Task: estimate the r²SCAN+rVV10 result for MoSTe (No. 156).
Answer: electronic DOS in a window of about ±0.4 eV centered on the Fermi energy 0.110 states/eV per atom

Q: What does DFT (PBEsol) give for Tl4Br3Cl (No. 221)?
A: The ρ_calc is 6.599 g/cm³, the mean distance to the closest neighbouring atom is 3.251 Å, the lattice parameter a is 6.503 Å, the average distance from Br to its 6 nearest neighbors is 3.251 Å and the average distance from Cl to its 6 nearest neighbors is 3.251 Å.

Task: estimate the DFT (PBE) result for LiCoF4 (P21/c) (remark: not the ground state).
Answer: lattice parameter a 5.505 Å, unit cell dimension b 4.776 Å, c-axis length 5.617 Å, ρ_calc 3.503 g/cm³, mean distance to the closest neighbouring atom 1.924 Å and ∠(a, c) of the conventional cell 114.4 °
Experiment gives LiCoF4 (P21/c) a = 5.435, b = 4.653, c = 5.539 Å (170 K, neutron powder diffraction, on the paper's own axes).

Q: What does DFT (PBE) give for a Br substitutional on Se (BrSe) (site 1 of 4) in a sheet of Sb3GaSe4Te2 (1 in 8) (remark: doubtful)?
A: The WF is 4.21 eV.

Task: estimate the hybrid DFT (HSE06) result for the rhombohedral Al4C3 (11-20) surface (8.4 Å film).
Answer: electron affinity (EA) 3.55 eV

Task: estimate the DFT-LDA result for AlGe2TaO8 (No. 119).
Answer: ρ_calc 6.473 g/cm³, mean distance to the closest neighbouring atom 1.773 Å, lattice parameter a 6.294 Å, c-axis length 6.233 Å and average distance from Ge to its 4 nearest neighbors 1.738 Å

Q: What does HSE06@PBE give for a two-dimensional (2D) nanosheet of Ga8Te3SeS4?
A: The computed E_gap is 1.93 eV.

Q: What does DFT (PBE) give for the ScInAlN3 (11-20) surface (No. 156) (9.4 Å film)?
A: The ionisation energy is 3.99 eV.

Task: estimate the DFT (PBEsol) result for K substituting for Sr in SrGa2 (P6/mmm) (1 in 8).
Answer: substitutional energy 1.54 eV

Q: What does rSCAN give for a two-dimensional (2D) nanosheet of rhombohedral WS2 (2 layers) (remark: doubtful)?
A: The ionisation energy is 5.45 eV.
Experiment gives WS2 (R3m) an ionisation energy of 5.74 eV (film, 1 layer).

Q: What does DFT (PBEsol) give for Ge substituting for Si (site 1 of 2) in PtPdSi2 (P21/m) (under -3% of biaxial strain in the (010) plane (on the ordered crystal's own axes), 12.5% Ge)?
A: The electronic DOS in a window of about ±0.4 eV centered on the Fermi energy is 0.236 states/eV per atom.

Task: estimate the DFT (PBEsol) result for the (11-20) surface of MgZnS2 (R3m) (3.9 Å film).
Answer: electron affinity (EA) 3.25 eV